How well do first-principles methods describe L21 ErCu2In?

Lattice constant a
- calculated, GGA-PBEsol: 6.524 Å
- expt.: 6.552 Å (diffraction)

Volume
- calculated, GGA-PBE: 18.02 Å³/atom
- calculated, r²SCAN: 17.43 Å³/atom
- calculated, GGA-PBEsol: 17.05 Å³/atom
- calculated, MACE-MPA-0 (machine-learned potential): 18.26 Å³/atom
- expt.: 17.58 Å³/atom (diffraction)